First-principles data

Measurements on CdTe (F-43m) find an electronic permittivity of 7.1, a thermal conductivity of 5.85 W/(m K) (sphalerite, 300 K) and a refractive index of 2.7 (mid-IR optics). When CdTe is calculated with DFT-PBEsol (remark: doubtful), the average electronic part of the relative permittivity is 9.054, the mean phonon thermal conductivity κph at a temperature of 300 K is 6.517 W/(m·K), the κl,avg (300 K, no isotope scattering) is 6.676 W/(m·K) and the n_avg (long-wavelength limit, mean over directions) is 3.009.
We ran DFT-HSE06 on orthorhombic AuLa [Cmcm] (same cell size and shape as LaNi) and found that its calculated VBM–CBM gap is 0.00 eV.
We ran OFR2 on monoclinic BiAlS2 [P2/c] and found that its average volume per atom is 21.6 A^3/atom.
When trigonal Zn2YBaGe2 [P-3m1] is calculated with DFT-PBEsol, the electronic DOS in a window of about ±0.2 eV centered on the Fermi energy is 0.613 states/eV per atom, the G_Hill is 41.91 GPa, the VRH-averaged elastic modulus E is 102.8 GPa, the elastic stiffness coefficient c11 is 138.9 GPa, the elastic stiffness coefficient c12 is 36.30 GPa and the elastic stiffness coefficient c13 is 36.45 GPa.
We ran DFT-PBEsol on trigonal Al6MgCa2C6 [P-31m] and found that its average volume per atom is 12.4 A^3/atom.
We ran BKS (force field) on tetragonal SiO2 [I-42d] (+1% uniaxial strain parallel to [110]) (remark: doubtful) and found that its strain energy is 0.430 meV/atom and its uniaxial stress (+ tensile, − compressive) is 0.831 GPa.
When trigonal Zr2S [P-3m1] is calculated with DFT-PBEsol, the average volume per atom is 19.7 A^3/atom.
We ran BEEF-vdW on monoclinic HgCdZnAsI3 [Pm] and found that its calculated VBM–CBM gap is 0.69 eV.
When orthorhombic AuFrS [Cmcm] is calculated with DFT-HSE06, the calculated VBM–CBM gap is 2.64 eV.
We ran MACE-MPA-0 (machine-learned potential) on tetragonal RuNbSi [P4/nmm] (remark: without LO-TO splitting) and found that its highest Γ-point phonon frequency is 359 1/cm.
When tetragonal CrTa5 [P4/mmm] is calculated with SevenNet-l3i5 (machine-learned potential), the compression modulus is 205 GPa.
When tetragonal AlLiS2 [I-42d] is calculated with r2SCAN0, the calculated VBM–CBM gap is 5.53 eV.